First-principles data

[SCAN] tetragonal PbSeSnTe in P4/mmm (remark: doubtful: it includes the strain energy of another functional's geometry): ΔE_f = -0.3 eV/atom
[MACE-MPA-0 (machine-learned potential)] YTaSiGe in Pmc21, 1 + 1 superlattice: volume = 19 Å^3/atom
[r2SCAN] CdHgZn2S2Se2 in P3m1, 3 + 3 superlattice: volume = 24 Å^3/atom
[LDA] MoTe2, freestanding sheet, two layers, parallel, Te over Te: ionization potential (IP) = 5.1 eV
[revPBE] monoclinic Ge4Ni2PtRu in Pm: ΔE_f = -0.3 eV/atom
[revPBE+D3(BJ)] BiSbSe2Te, freestanding sheet, two layers, parallel, Se over Te: interlayer binding energy E_b of the two sheets = 0.627 J/m^2
[PBEsol] orthorhombic IrPd in Pmmm, 3 + 3 superlattice: ΔE_f = 0.1 eV/atom
[MACE-MPA-0+D3(BJ) (machine-learned potential)] GaInSSe, freestanding sheet, two layers, turned 180°, Se over Ga: interlayer binding energy E_b of the two sheets = 0.327 J/m^2
[MACE-MPA-0 (machine-learned potential)] TaNbW4 in Cmme, 2 + 2 superlattice: ΔE_f = -0.1 eV/atom
[PBE] TaNb5C6 in P-62m: calculated band-gap energy = 0.0 eV
[PBEsol] hcp Al in P63/mmc: volume = 16 Å^3/atom [experimental value: Al (Fm-3m): volume = 16.60 Å³/atom (diffraction)]
[SCAN] trigonal Ge2SiSn in P3m1: DOS within ~0.4 eV of E_F = 0.062 states/eV per atom
[PBE] ZrNbC2 in P4/mmm: ΔE_f = -0.8 eV/atom
[HSE06@PBE] PtS2, freestanding sheet, two layers, turned 180°, S over a deeper S (remark: doubtful): EA = 4.5 eV
[rev-vdW-DF2] GeSb2Se4, freestanding sheet, two layers, parallel, Se over Ge: cell parameter a = 3.995 angstrom, average nearest-neighbor distance ⟨d_NN⟩ = 2.786 angstrom, thickness d from the bottommost to the topmost atom = 23.93 angstrom, vertical separation of the two layer centers = 13.44 angstrom
[PBEsol] monoclinic AgAuCs2O2 in C2/m, 1 + 1 superlattice (remark: doubtful): reciprocal of the direction-averaged inverse hole effective mass = 0.570 m₀
[GLLB-SC] orthorhombic Cd2S2SeTeZn2 in Fmm2, 1 + 1 superlattice: reciprocal of the direction-averaged inverse hole effective mass = 0.309 m₀
[LDA] PtTe2, freestanding sheet, two layers, turned 180°, Te over Te: calculated band-gap energy = 0.3 eV
[rev-vdW-DF2] monoclinic Ge3S2SnTe2 in Pm: ΔE_f = -0.3 eV/atom
[PBE+rVV10L] GaInS2, freestanding sheet, two layers, turned 180°, S over S (remark: doubtful): EA = 4.9 eV
[PBEsol] monoclinic Cd4S2SeTe in Pm, 1 + 1 superlattice: ΔE_f = -0.5 eV/atom
[PBE] monoclinic GaInN2 in Cm: mean separation ⟨d⟩ between gallium and its 4 closest neighbors = 2.006 angstrom
[r2SCAN+SOC] monoclinic Mo2TaTi in C2/m (remark: doubtful: it includes the strain energy of another functional's geometry): ΔE_f = -0.1 eV/atom
[PBEsol] SnSb in P6/mmm, 2 + 2 superlattice: volume = 27 Å^3/atom [experimental value: SnSb (Fm-3m): volume = 28.79 Å³/atom (diffraction)]
[revPBE+D3(BJ)] GaSe, freestanding sheet, two layers, turned 180°, Se over Ga: calculated band-gap energy = 1.6 eV
[PBE] Ta2AsP in Imm2: mass density = 11.58 g/cc, average nearest-neighbor distance ⟨d_NN⟩ = 2.561 angstrom, cell parameter a = 3.380 angstrom, b-axis length = 3.421 angstrom, c lattice constant = 11.60 angstrom, mean separation ⟨d⟩ between tantalum and its 6 closest neighbors = 2.587 angstrom
[HSE03] I2Pb, freestanding sheet, two layers, parallel, I over a deeper I: calculated band-gap energy = 3.0 eV
[HSE06] monoclinic CdHgSe2Te2Zn2 in Pm, 1 + 1 superlattice: calculated band-gap energy = 1.1 eV
[PBE+D3(BJ)] S2W, freestanding sheet, two layers, parallel, S over S: EA = 3.8 eV
[LDA] WSSe, sheet: calculated band-gap energy = 1.8 eV
[r2SCAN] Co2Ni2GeSi3 in Pm: DOS within ~0.4 eV of E_F = 0.315 states/eV per atom
[PET-OMat-S (machine-learned potential)] cubic Mo2NbNi in Fm-3m: volume = 15 Å^3/atom